First-principles data

LiHS [Pmc21]; PET-OMAD-S+D3(BJ) (machine-learned potential); formation energy per atom -0.86 eV atom⁻¹; vs observed: LiHS (phase not stated): formation enthalpy = -60.1 kcal/mol (298 K)
rhombohedral CsBiCl6 [R-3m]; HSE06; ρ_calc 3.147 g cm⁻³; average nearest-neighbor distance 2.671 angstrom; unit cell dimension a 7.194 angstrom; c lattice constant 19.59 angstrom; average of the 6 shortest interatomic distances from the Bi site 2.476 angstrom
orthorhombic CuNiSbS3 [P2_12_12_1], biaxially strained by +0.5% in the (001) plane; PBEsol (remark: doubtful: the gap is so narrow that the bands may be inverted); electron effective mass m* 0.40 m0
hexagonal BaCdNH [P6_3mc]; HLE17; absorption edge at α = 10 μm⁻¹ 2.787 eV; R at 589 nm 21.50 %; refractive index n (λ = 589 nm) 2.712; optical extinction coefficient at a wavelength of 589 nm 0.199; refractive index n (λ = 193 nm) 1.666; optical extinction coefficient at a wavelength of 193 nm 1.117
cubic LiPd2Zn [Fm-3m]; PBEsol; average volume per atom 13.1 Å³/atom
orthorhombic AsF3 (arsenic(III) fluoride) [Ama2]; rev-vdW-DF2; average volume per atom 16.1 Å³/atom
orthorhombic CaCdCu4O6 [Pmm2]; r2SCAN; DOS within ~0.4 eV of EF 0.286 states/eV per atom
monoclinic SbP5 [Cm], biaxially strained by -4.5% in the (001) plane; LDA; DOS within ~0.2 eV of EF 0.230 states/eV per atom
C16H11IO [P1]; r2SCAN+D3(BJ) (remark: doubtful); electron effective mass m* 5.08 m0
orthorhombic PtS2 (platinum(IV) sulfide) [Pnnm]; PBEsol; bulk modulus B0 134 GPa
hexagonal LaGe3 [P6_3/mmc]; OFR2 (remark: doubtful); DOS within ~0.2 eV of EF 0.344 states/eV per atom
tetragonal Ag4IrNiAl6 [P4mm]; MS-B86bl (remark: doubtful: it includes the strain energy of another functional's geometry); formation energy per atom -0.33 eV atom⁻¹
monoclinic AgCd2GaS4 [Pm], lattice fixed to that of AgCd2GaSe4; optB88-vdW; calculated E_gap 0.00 eV; vs observed: unstrained AgCd2GaS4 (Pmn21): band gap = 2.15 eV (300 K)
W5S8 [C2/m]; LDA; DOS within ~0.4 eV of EF 0.520 states/eV per atom
rhombohedral MgCoZn2O6 [R3], external pressure of 5 GPa; r2SCAN; magnetic moment 0.30 μB per atom
Pb4SO3 [P-43m], on the lattice of Ba4SO3; HSE06; calculated E_gap 0.80 eV